According to r²SCAN+rVV10, K$_{2}$Pt$_{2}$V$_{2}$OS$_{7}$ (Pmn2$_{1}$) has a mean atomic volume of 24.2 Å3/atom.
At the r²SCAN+D4 level, the (01-18) surface of CuBi2Sb2 (R-3m) shows an E$_{vac}$ − E$_{F}$ of 4.24 eV.
According to r²SCAN+rVV10, Ag$_{2}$BeSnTe$_{4}$ (I$\bar{4}$2m) has a ρ$_{calc}$ of 5.95 g/cm^3, a signed distance to the hull of all other phases (positive above) of 59 meV/atom and a cohesive energy E$_{c}$ of 3.14 eV per atom.
According to DFT (r2SCAN), the V$_{5}$NiRh$_{2}$ (1 1 2) surface (P$\bar{4}$m2) has an E$_{vac}$ − E$_{F}$ of 4.19 eV.
At the HSE06+D3 level, tungsten sulfoselenide (P$\bar{3}$m1) shows a calculated band gap of 1.12 eV. Experimentally, WSeS (P3m1) has an optical gap of 1.9 eV (film, 1 layer, 0 K, photoluminescence).
According to the study of a defect (r²SCAN+rVV10, against HSE06's band edges), $\mathrm{H_{i}}$ in AgZnInTe$_{3}$ (Cm) has an energy of formation of the defect with the Fermi energy at the gap centre, in the growth limit that favours it of 1.74 eV.
According to DFT (r2SCAN), Sn4GeO5 (P4/n) has a mean atomic volume of 17.2 Å3/atom.
According to DFT (r2SCAN), Hf$_{4}$Cu$_{7}$ZnSi$_{8}$ (P$\bar{4}$2m) has a net spin moment of 0.00 μB per atom.
According to r²SCAN+rVV10, BaThAl (R$\bar{3}$m) has an incompressibility of 25 GPa.
According to DFT (r2SCAN), the Sn$_{7}$Nb$_{12}$O$_{44}$ (0 1 0) surface (P$\bar{1}$) has an E$_{surf}$ of 1.18 J/m2.
At the DFT (r2SCAN) level, Ca$_{2}$PbHfSi$_{2}$O$_{10}$ (P$\bar{1}$) shows a ρ$_{calc}$ of 5.50 g/cm^3, a signed distance to the hull of all other phases (positive above) of 4 meV/atom and a cohesive energy E$_{c}$ of 6.13 eV per atom.
At the DFT (r2SCAN) level, CoNi$_{2}$Pt (P4/mmm) (elements: metals) shows a lowest antisite pair formation energy of -0.05 eV.
According to DFT (r2SCAN), Fe$_{3}$Co$_{2}$As$_{4}$ (Cm) has a G of 34 GPa and a modulus of elasticity of 90 GPa.
At the DFT (r2SCAN) level, cinnabar-type mercury selenide (P3$_{1}$21) shows a mean atomic volume of 27.9 Å3/atom. Measurements on HgSe (F-43m) find a volume of 27.98 Å³/atom (diffraction).
At the DFT (r2SCAN) level, C15 SrAl$_{2}$ shows a mean atomic volume of 23.5 Å3/atom.
According to r²SCAN+rVV10, CsBaTa$_{3}$Ru$_{8}$In$_{2}$Sn$_{5}$ (Pmm2) has a ρ$_{calc}$ of 8.89 g/cm^3, a signed distance to the hull of all other phases (positive above) of 67 meV/atom, a cohesive energy E$_{c}$ of 5.56 eV per atom and a density of states at the Fermi level of 0.21 per eV per atom.